According to DFT-PBEsol, Fe5CuSe6 in R-3 (+1.5% biaxial strain in the (0001) plane) has a net magnetization of 0.98 μ_B/atom. According to HSE03, WVS3Se in No. 156 ((0001)-plane biaxial strain: +1.6%) has a net magnetization of 0.17 μ_B/atom. In experiments on unstrained Cr2Te3 (P-31c), the net moment is 0.8 μB/atom (from magnetisation measurements). According to DFT-HSE06, Cr2Te3 (chromium telluride) in No. 148 (under uniaxial strain of +1.2% in the [0001] direction) has a net magnetization of 0.02 μ_B/atom. According to DFT-PBEsol, PdCo2 in Immm has a net magnetization of 1.25 μ_B/atom.